BaPbSn2O6 [P4/mmm] (+2.4% shear strain between [100] and [001]) was studied in DFT (PBEsol), where its energy relative to the unstrained structure equals 2.116 meV/atom and its shear stress equals 2.039 GPa. Within DFT (PBEsol), Sc2YAlO6 [P-6m2] is found to have an average volume per atom of 12.1 A^3/atom. Within HSE06 hybrid DFT, GeSiN2O [P1] (P1 order with 62% unlike pairs) (remark: doubtful: it includes the strain energy of another functional's geometry) is found to have an energy relative to the Cm ordering of -5.251 meV/atom. Within PBE+D3(BJ), AlPN2 [P3m1] is found to have an average volume per atom of 11.1 A^3/atom. PdFe [Pm-3m] was studied in DFT (PBE) (remark: not the ground state), where its orientationally averaged unscreened plasma frequency equals 5.910 eV. Within HSE03, ordered K0.5Na0.5NbO3 [R3m] (+1.2% shear strain between [0001] and [1-100]) is found to have a calculated minimum direct band gap of 3.530 eV. Within MACE-MPA-0 (machine-learned potential), Cu3Au-type Pd3Sn is found to have an average volume per atom of 16.7 A^3/atom. When Pd3Sn (Pm-3m) is measured, the volume is 15.71 Å³/atom (diffraction). A freestanding sheet of Mg2PBr was studied in DFT (PBEsol), where its mean nearest-neighbour distance equals 2.491 Å, its distance between the outermost atomic planes equals 3.849 Å, its unit-cell parameter a equals 4.228 Å and its mean first-shell distance at the Mg site equals 2.433 Å. Within DFT (PBE), Ba2YTaO6 [P4/mmm] (-1% uniaxial strain along [110]) (remark: doubtful) is found to have a directionally averaged hole effective mass (harmonic mean) of 0.712 m_e. body-centered cubic Rb was studied in DFT (PBE), where its DOS within ~0.2 eV of E_F equals 0.903 states/eV per atom and its mean carrier speed at the Fermi energy equals 7.318 10⁵ m/s. Within SevenNet-0 (machine-learned potential), ordered Co2Hf0.5Zr0.5Si2 [C2/m] is found to have an average volume per atom of 13.5 A^3/atom. CuGaTi2O6 [R3] was studied in SevenNet-0 (machine-learned potential), where its average volume per atom equals 10.6 A^3/atom. ordered Ge0.5Si0.5O2 [C2] (+1.5% biaxial strain in the (001) plane) was studied in DFT-LDA, where its conduction-band effective mass equals 0.63 m_e. Within DFT (PBE), Sr2GaSbO6 [P4/mmm] (on the lattice of Ba2GaSbO6) is found to have a mean nearest-neighbour distance of 2.160 Å and an average of the 12 shortest interatomic distances from the Sr site of 2.908 Å. Within optB86b-vdW, TiTaRuNi [F-43m] (at 2 GPa) is found to have a DOS within ~0.2 eV of E_F of 0.940 states/eV per atom and a mean carrier speed at the Fermi energy of 3.434 10⁵ m/s. Within PBE+D3(BJ), CdCl2 [R-3m] (+2% uniaxial strain along [11-20], other dimensions held) is found to have a static dielectric constant of 7.1. Within DFT (PBEsol), calcite-type AlBO3 [R-3c] (+3% biaxial strain in the (0001) plane) is found to have a static dielectric constant of 9.5. Pb2HfSnO6 [P4/mmm] was studied in DFT (PBEsol) (remark: without LO-TO splitting), where its highest Γ-point phonon frequency equals 758 cm-1. Within Tersoff (force field), ordered Ge0.125Si0.875 [R3] (+1.6% biaxial strain in the (0001) plane) is found to have an energy relative to the unstrained structure of 4.616 meV/atom and a mean in-plane stress (negative in compression) of 2.459 GPa. SrCaRh3O8 [R3m] was studied in MACE-MPA-0 (machine-learned potential), where its softest optical mode frequency at q = 0 (negative if unstable) equals 115.5 cm-1. Within PW91, Ti4C3N [Pm-3m] is found to have a DOS within ~0.2 eV of E_F of 0.225 states/eV per atom, a Voigt–Reuss–Hill shear modulus of 195.3 GPa, a VRH Young's modulus of 468.9 GPa, a C11 of 533.0 GPa, a C12 of 124.4 GPa and a C44 of 189.6 GPa. Within PW91, Na2ZnTaO4 [P-6m2] is found to have an average volume per atom of 14.4 A^3/atom. Within DFT (PBE), Ca2SnO4 [Pbam] (-1% uniaxial strain along [001]) is found to have an energy relative to the unstrained structure of 0.849 meV/atom and a longitudinal stress in uniaxial tension (+) or compression (−) of -1.999 GPa. Within r2SCAN meta-GGA, ordered W0.5Mo0.5SeTe [P3m1] (+1.5% biaxial strain in the (0001) plane) is found to have a directionally averaged hole effective mass (harmonic mean) of 0.859 m_e. Within GLLB-SC, spinel Y2CdS4 is found to have a directionally averaged hole effective mass (harmonic mean) of 0.635 m_e. Within SevenNet-0 (machine-learned potential), BiSc6InN8 [C2/m] is found to have an incompressibility of 206 GPa. ordered Cd0.5Zn0.5Te [P3m1] (at 1.5 GPa) was studied in DFT (PBEsol), where its unit-cell parameter a equals 4.372 Å, its lattice parameter c equals 7.262 Å, its theoretical density equals 5.981 g/cm^3, its mean nearest-neighbour distance equals 2.653 Å, its shortest Cd–neighbor distance in the first coordination shell equals 2.749 Å and its d_max from Cd to its first coordination shell equals 2.770 Å. Within DFT (PBE), ordered Sc0.2Ga0.4Al0.4N [Cm] is found to have a theoretical density of 5.314 g/cm^3 and a mean nearest-neighbour distance of 2.059 Å. Within DFT (PBE), Ca5NiCu4 [P21/m] is found to have a formation energy of -0.15 eV per atom. BiRuLa2O6 [R3] (at 5 GPa) was studied in DFT (PBE), where its magnetic moment per atom equals 0.10 μ_B/atom. Ta2Si4C5 [R-3m] was studied in rev-vdW-DF2, where its DOS within ~0.4 eV of E_F equals 0.181 states/eV per atom. ScSb [Fm-3m] (at 16 GPa) was studied in DFT (PBE), where its DOS within ~0.2 eV of E_F equals 0.177 states/eV per atom and its mean carrier speed at the Fermi energy equals 7.822 10⁵ m/s.